Crystal  Symmetry  System  lab value  Theory  Remark  Result
Cs3NaAu2As2  Pm  -  -  PBEsol  -  electron effective mass 0.49 m_e
Pd5SnSe  P4/mmm  neutral selenium vacancy defect (VSe), 28-atom cell, from the pure elements  -  LDA  doubtful: it includes the strain energy of another functional's geometry  ΔE_f 2.25 eV
La2MnAuN  P4/mmm  neutral nitrogen vacancy defect (VN), 30-atom cell  -  r²SCAN  -  average outward breathing displacement of the defect's nearest neighbours 0.023 Å; displacement d_max of the most displaced host atom 0.050 Å
Ca2TiPt3Si4  P-4m2  neutral platinum vacancy defect (VPt) (4-fold site), 30-atom cell, from the pure elements  -  r²SCAN  -  ΔE_f 3.73 eV
MgLu2TiO6  R-3  -  -  PBEsol  -  atomic volume 11.4 Å³/atom
La4AlInO  I4mm  -  -  SevenNet-0 (machine-learned potential)  -  bulk elastic modulus 53 GPa
inverse Heusler Mn2CoSb  -  neutral antimony antisite on the cobalt site (SbCo), 32-atom cell  -  PBEsol+DMFT  -  highest long-lived on-site d-electron moment in the paramagnetic (PM) phase 3.315 Bohr magnetons; maximum instantaneous local moment of a d shell 3.501 Bohr magnetons
ZrNbO4  C2/m  -  -  HISS  -  calculated band-gap energy 1.64 eV
Nb5Se2  I4/mmm  sheet, 1 layer  -  HSE06+D3(BJ)  -  calculated band-gap energy 0.00 eV
NaSr2Ta3O9  P-3m1  neutral sodium antisite on the strontium site (NaSr), 30-atom cell  -  HSE06  -  electronic density of states near the Fermi level (within about 0.4 eV) 0.155 states/eV per atom
Pt2Pd7  P-62m  (10-10) surface, 13.1 Å film  -  HSE06  -  electronic density of states near the Fermi level (within about 0.2 eV) 1.128 states/eV per atom
Mg2CdHgSe4  P3m1  (11-20) surface, 6.4 Å film  -  LDA  -  calculated lowest direct bandgap 1.734 eV
VWCr2  Fm-3m  (110) surface, 4.2 Å film  -  MVS  -  calculated band-gap energy 0.00 eV
Fe3Al  Fm-3m  Ag substituting for Fe (next to 8 Fe), 1 in 24  -  r²SCAN  doubtful  net spin magnetization integrated over the cell 57.42 Bohr magnetons
Ag3Cu2NiSn2  P-4m2  -  -  BEEF-vdW  -  electronic density of states near the Fermi level (within about 0.4 eV) 0.345 states/eV per atom
Ga3Al5N7P  P3m1  neutral Al-on-Ga antisite (site 1 of 3), 48-atom cell, from the pure elements  -  SCAN+rVV10  doubtful: it includes the strain energy of another functional's geometry  ΔE_f -2.08 eV
powellite (CaMoO4)  -  (101) surface, 4.7 Å film  -  HISS  doubtful: it includes the strain energy of another functional's geometry  E_surf 0.43 J/m²
Ca4SnP  P4/mmm  (101) surface, 12.3 Å film  -  r²SCAN  -  average nearest-neighbor distance 3.042 Å; distance between the top and bottom atomic planes of the slab 10.55 Å; minimum interatomic distance 2.971 Å
chalcopyrite MgSiAs2  -  tin incorporated on the arsenic sublattice (SnAs), 1 in 32  -  PBEsol  -  net spin magnetization integrated over the cell 1 Bohr magnetons; max. atomic spin moment m_s 0.174 Bohr magnetons
Zr2Ni3Sn2  R3m  neutral Sn-on-Zr antisite (13-fold site), 28-atom cell, from the pure elements  -  PET-OMAD-S (machine-learned potential)  -  ΔE_f 2.27 eV
Ti8CuNi2Pt  I4/mmm  -  -  LDA  doubtful: it includes the strain energy of another functional's geometry  mixing enthalpy with respect to P4/mmm Ti4NiPt and P4/mmm Ti4CuNi -6.041 meV/atom
BaPtSn3  I4mm  -  -  HSE06  -  electronic density of states near the Fermi level (within about 0.4 eV) 0.296 states/eV per atom
3R-CuGaO2  -  -  band gap = 2.55 eV (powder, optical absorption)  DSH  -  calculated largest spacing between adjacent energy levels near the Fermi level 2.950 eV; calculated energy gap between occupied and unoccupied states 2.950 eV
Sr2Au2Sb  Immm  bismuth incorporated on the antimony sublattice (BiSb), 16.7% Bi  -  r²SCAN  -  electronic density of states near the Fermi level (within about 0.4 eV) 0.417 states/eV per atom
PdAuSnBi  P3m1  (11-20) surface, 6.4 Å film  -  SCAN+rVV10  -  work function 4.57 eV
Cs2PuO2Br4  C2/m  -  -  HSE06  -  max. atomic spin moment m_s 2.330 Bohr magnetons
Cs2NiPo2  Immm  (010) surface, 8.4 Å film  -  r²SCAN  -  VBM depth below vacuum 3.33 eV
Ba2Ag  P-3m1  -  -  r²SCAN  -  electronic density of states near the Fermi level (within about 0.2 eV) 1.057 states/eV per atom
MgBeZn2Te4  P3m1  -  -  PBEsol  -  ΔH_f -0.45 eV atom⁻¹
CaCuSn  Pnma  neutral Sn vacancy, 24-atom cell, from the pure elements  -  HSE06  doubtful: it includes the strain energy of another functional's geometry  ΔE_f 1.84 eV
LiAgAl2Sn2Se8  Imm2  -  -  SCAN  doubtful: it includes the strain energy of another functional's geometry  mixing enthalpy with respect to Imma AgAlSnSe4 and Imma LiAlSnSe4 -0.159 meV/atom
ordered HgSe0.125Te0.875  P-42m  antimony incorporated on the tellurium sublattice (SbTe) (site 2 of 4), 1 in 14  -  SCAN+rVV10  -  energy of substitution 0.53 eV